Benchmark for CaTiO3 (Pnma)

Volume
- calculated, LDA: 10.68 Å³/atom
- calculated, MACE-MPA-0 (machine-learned potential): 11.46 Å³/atom
- experiment: 11.18 Å³/atom (diffraction)

Direct gap
- calculated, LDA: 2.40 eV
- calculated, PBE: 2.50 eV
- experiment: 3.5 eV (smallest direct gap, orthorhombic perovskite, Gamma-Gamma, approximate)